monoclinic Y$_6$C$_3$Se$_2$S [C2/m], at 4.5 GPa
functional: hybrid DFT (HSE06)
remark: doubtful
calculated min. direct gap: 0.687 eV

hexagonal AlScCO [P6$_3$mc]
functional: SCAN
calculated min. direct gap: 2.671 eV

rhombohedral ordered Na$_{0.5}$Li$_{0.5}$SnCl$_3$ [R3]
functional: hybrid DFT (HSE06)
calculated min. direct gap: 4.721 eV
hole effective mass (harmonic mean over directions): 2.663 m₀
modulus of rigidity (Hill average): 4.24 GPa
E$_{Hill}$: 10.88 GPa
C11: 18.08 GPa
C12: 9.58 GPa

monoclinic sodium bismuth sulfide [Pm]
functional: hybrid DFT (HSE06)
calculated min. direct gap: 0.665 eV
measured: NaBiS2 (alloy, Fm-3m): band gap 1.4 eV (nanostructure, optical absorption)

trigonal LuBaO$_6$Br [P312], at 9 GPa
functional: DFT-LDA
calculated min. direct gap: 1.036 eV

monoclinic ZnBa$_2$O$_2$Br$_2$ [C2/m]
functional: hybrid DFT (HSE06)
calculated min. direct gap: 5.190 eV
modulus of rigidity (Hill average): 16.23 GPa
E$_{Hill}$: 42.06 GPa
Poisson's ratio ν$_H$ in the Hill approximation: 0.296
polycrystalline longitudinal elastic wave velocity v$_l$: 3.352 km/s
S-wave velocity of the polycrystalline material: 1.804 km/s

trigonal Zn$_5$MgTe$_6$ [P3m1], +1.6% (10-10) biaxial strain, out-of-plane dimension fixed
functional: TPSSh
calculated min. direct gap: 1.918 eV

tetragonal magnesium boron nitride [P4/mmm]
functional: hybrid DFT (HSE06)
calculated min. direct gap: 1.592 eV
modulus of rigidity (Hill average): 57.46 GPa
E$_{Hill}$: 149.5 GPa
C11: 292.9 GPa
C12: 17.65 GPa
C13: 53.64 GPa

monoclinic Au$_2$ScLuO$_6$ [P2/m]
functional: mBEEF
calculated min. direct gap: 0.840 eV

rock-salt aluminum nitride, +0.8% axial strain in the [111] direction
functional: GLLB-SC
calculated min. direct gap: 7.859 eV
measured: AlN (F-43m): smallest direct gap 5.93 eV (film, spectroscopic ellipsometry)

Zn3STe2 [Imm2]
functional: hybrid DFT (HSE06)
calculated min. direct gap: 2.044 eV

rhombohedral InBi$_3$S$_6$ [R3m], under biaxial strain of +4.5% in the (0001) plane
functional: HSE06+D3(BJ)
calculated min. direct gap: 0.955 eV
E(ε) − E(0): 33.00 meV atom⁻¹
direction-averaged in-plane stress σ$_{ip}$ (positive for tension): 4.745 GPa